Simulation summary

- BaCaAu2Zn2 [P-3m1]: PET-MAD-S 1.6 (machine-learned potential) Voigt–Reuss–Hill shear modulus 16.19 GPa, isotropic Young's modulus in the Voigt–Reuss–Hill (VRH) scheme 43.49 GPa, elastic stiffness coefficient c11 84.26 GPa, elastic stiffness coefficient c12 43.86 GPa, elastic stiffness coefficient c13 37.80 GPa, elastic stiffness coefficient c33 42.87 GPa
- Fe3Co4Ge [P4/mmm]: PBEsol lowest Γ-point phonon frequency excluding acoustic modes (imaginary reported as negative) 130.0 cm^-1
- BaRh2Mg3 [P6/mmm]: r2SCAN density of states within about 0.2 eV of the Fermi energy 0.403 states/eV per atom
- BiAlO2S [P4mm]: SevenNet-l3i5 (machine-learned potential) volume 15.5 A^3/atom
- L12 FePt3 [Pm-3m]: HSE06 (remark: not the ground state) volume 14.7 A^3/atom; vs expt.: volume = 14.42 Å³/atom (diffraction)
- TaW2MoP4 [Pmm2]: HSE06 calculated E_g 0.00 eV
- Li2TaNbO6 [Imm2]: HSE06 calculated direct band gap 4.190 eV, hole effective mass (harmonic mean over directions) 1.550 m_e
- cadmium telluride [P3m1]: GW (G₀W₀@PBE) calculated direct band gap 1.456 eV; vs expt.: CdTe (β, F-43m): band gap = 1.44 eV (300 K)
- LaFBrI [R3m]: r2SCAN+D3(BJ) lowest Γ-point phonon frequency excluding acoustic modes (imaginary reported as negative) 75.55 cm^-1
- Ti2ZnN [R-3m]: PET-OMat-S (machine-learned potential) elastic stiffness coefficient c44 75.58 GPa, Hill-averaged Poisson ratio 0.229, longitudinal acoustic velocity (polycrystalline average) 6.499 km s⁻¹, aggregate shear-wave velocity V_S 3.854 km s⁻¹, elastic Debye temperature θ_D 538.0 K
- Ag2Pt5 [I4/mmm]: HSE06 volume 15.7 A^3/atom
- MgZnPb2As4 [I-4], +2.4% [100] uniaxial strain: r2SCAN+rVV10 volume 27.7 A^3/atom